Calculated properties

[PBE+D3(BJ)] monoclinic ordered Ga₁.₅Al₀.₅O₃ [Cm], -2% uniaxial strain along [001]: theoretical minimum direct band gap = 2.791 eV; vs experimental value: Ga1.5Al0.5O3 (alloy, monoclinic beta, C2/m): band gap = 5.15 eV (film, XPS energy loss onset)
[DFT-PBEsol] orthorhombic F₅IPb₃ [Cmc2₁], at 4.5 GPa: theoretical minimum direct band gap = 3.505 eV
[GLLB-SC] InGaAlN3 [P3m1], +2.4% uniaxial strain along [0001]: theoretical minimum direct band gap = 1.550 eV
[HSE06@PBE] monoclinic ordered Ge₀.₂₅Si₀.₇₅ [C2/m], -1.5% uniaxial strain along [100]: theoretical minimum direct band gap = 1.417 eV
[MS2] cubic perovskite yttrium monoaluminate [Pm3̄m]: theoretical minimum direct band gap = 3.838 eV
[DFT (r2SCAN)] orthorhombic Ca₂F₂O [Cmmm], on the lattice of Sr2OF2: theoretical minimum direct band gap = 3.632 eV
[rev-vdW-DF2] orthorhombic CrMoO₆ [Amm2]: theoretical minimum direct band gap = 1.935 eV
[HSE03] trigonal Al₂GaP₂Sb [P3m1]: theoretical minimum direct band gap = 0.603 eV
[DFT-PBEsol] trigonal ordered Hg₀.₅Cd₀.₅S₀.₅Te₀.₅ [P3m1], +1.5% uniaxial strain along [11-20], other dimensions held (remark: doubtful: the gap is so narrow that the bands may be crossed or inverted): theoretical minimum direct band gap = 0.049 eV
[MS2] trigonal AlAs₃B₂ [P3m1]: theoretical minimum direct band gap = 1.340 eV
[GW (G0W0@PBEsol)] monoclinic ordered Sn₀.₂₅Ge₀.₇₅Se [Pm], -1% uniaxial strain along [100]: theoretical minimum direct band gap = 1.067 eV
[SCAN] monoclinic ordered Ge₀.₂₅Si₀.₇₅O₂ [C2/m]: theoretical minimum direct band gap = 4.598 eV
[HSE06@PBE] LiZnSb [P63mc], +2.4% uniaxial strain along [010], other dimensions held: theoretical minimum direct band gap = 0.845 eV
[DFT-PBE] tetragonal Ge₂MgO₄Sn [P4mm], at 1.5 GPa: theoretical minimum direct band gap = 1.965 eV
[hybrid DFT (HSE06)] orthorhombic ordered Ba₀.₅Sr₀.₅ZnOS [Amm2]: theoretical minimum direct band gap = 3.791 eV
[HSE06@PBE] YInAlGaO6 [R3], +0.5% biaxial strain in the (0001) plane: theoretical minimum direct band gap = 4.451 eV
[DFT (LDA)] wurtzite cadmium(II) sulfide [P6₃mc], +2.4% biaxial strain in the (0001) plane, other dimensions held: theoretical minimum direct band gap = 0.933 eV; vs experimental value: unstrained CdS (P63mc): band gap = 2.4 eV (295 K)
[GW (G0W0@PBEsol)] cubic AlAs₄B₃ [P4̄3m], -4.5% biaxial strain in the (001) plane: theoretical minimum direct band gap = 0.840 eV
[revPBE] rutile TiO2 [P42/mnm], +0.5% biaxial strain in the (001) plane: theoretical minimum direct band gap = 1.884 eV; vs experimental value: unstrained TiO2 (rutile, P42/mnm): smallest direct gap = 3.2 eV
[GW (G0W0@PBE)] wurtzite gallium(III) arsenide, +1.5% uniaxial strain along [0001]: theoretical minimum direct band gap = 1.002 eV; vs experimental value: unstrained GaAs (sphalerite, F-43m): band gap = 1.43 eV (at Γ)
[DFT-PBE] monoclinic zinc tin trioxide [C2/m], +3.6% uniaxial strain along [010], other dimensions held: theoretical minimum direct band gap = 0.567 eV; vs experimental value: unstrained ZnSnO3 (R-3): optical gap = 3.7 eV (at an unstated temperature, by optical absorption)
[HSE06@PBE] rhombohedral ordered In₀.₅Ga₀.₅S [R3m]: theoretical minimum direct band gap = 1.712 eV
[GW (G0W0@PBE)] monoclinic ordered Al₀.₅Ga₀.₅P₀.₇₅As₀.₂₅ [Pm]: theoretical minimum direct band gap = 2.143 eV
[DFT-PBEsol] tetragonal ordered Mg₀.₅Zn₀.₅SiAs₂ [I4̄], -3.6% uniaxial strain along [110]: theoretical minimum direct band gap = 0.979 eV
[HSEsol] monoclinic potassium hexachlorotitanate(IV) [P2₁/c], on the lattice of K2SnCl6: theoretical minimum direct band gap = 3.611 eV
[DFT (LDA)] trigonal Hf₃O₈Sn [P3m1], +1.5% biaxial strain in the (0001) plane, other dimensions held: theoretical minimum direct band gap = 3.682 eV
[HSE06@PBE] hexagonal AlInO₃ [P6₃/mmc], +2% biaxial strain in the (0001) plane: theoretical minimum direct band gap = 4.158 eV
[PBE+D2] trigonal ordered In₀.₅Al₀.₅P₀.₅As₀.₅ [P3m1], -2.4% biaxial strain in the (0001) plane: theoretical minimum direct band gap = 0.542 eV
[MS2] ordered In₀.₇₅Ga₀.₂₅Se₀.₇₅S₀.₂₅, freestanding sheet: theoretical minimum direct band gap = 1.852 eV
[DFT-PBEsol] orthorhombic Mg₂O₃Zn [Pmmm], at 6 GPa: theoretical minimum direct band gap = 2.775 eV
[RPBE] orthorhombic AuNa₂P [Cmcm], +0.5% uniaxial strain along [001]: theoretical minimum direct band gap = 0.438 eV
[PBE0@PBE] monoclinic Mo₂S₆W [Cm], +1.5% biaxial strain in the (001) plane: theoretical minimum direct band gap = 1.804 eV